Simulation summary

When MgF2 (rutile, P42/mnm) is measured, the highest zone-centre phonon is 511.2 cm⁻¹ (single crystal, 300 K, Raman spectroscopy).
Q: What does r2SCAN meta-GGA give for MgF2 (#141) (remark: without LO-TO splitting)?
A: The top zone-centre optical mode is 531 cm⁻¹.

Q: What does r2SCAN+rVV10 give for PbSnCl4 (#10) (remark: without LO-TO splitting)?
A: The top zone-centre optical mode is 191 cm⁻¹.

Task: estimate the r2SCAN meta-GGA result for CsLiZrTe3 (#63) (remark: without LO-TO splitting).
Answer: top zone-centre optical mode 378 cm⁻¹

Q: What does r2SCAN meta-GGA give for NaScSi2O6 pyroxene (remark: without LO-TO splitting)?
A: The top zone-centre optical mode is 1031 cm⁻¹.

Task: estimate the r2SCAN meta-GGA result for Na2ZnCl4 (#121) (remark: without LO-TO splitting).
Answer: top zone-centre optical mode 286 cm⁻¹

Q: What does r2SCAN meta-GGA give for LiTaWO6 (#146) (remark: without LO-TO splitting)?
A: The top zone-centre optical mode is 989 cm⁻¹.

Measurements on Cu3N (cubic anti-ReO3, Pm-3m) find a highest zone-centre phonon of 629.1 cm⁻¹ (film, FTIR reflectivity and transmissivity).
Task: estimate the r2SCAN meta-GGA result for cubic Cu3N (remark: without LO-TO splitting).
Answer: top zone-centre optical mode 668 cm⁻¹

Q: What does r2SCAN meta-GGA give for LaBi2O4Br (P4/mmm) (remark: without LO-TO splitting)?
A: The top zone-centre optical mode is 511 cm⁻¹.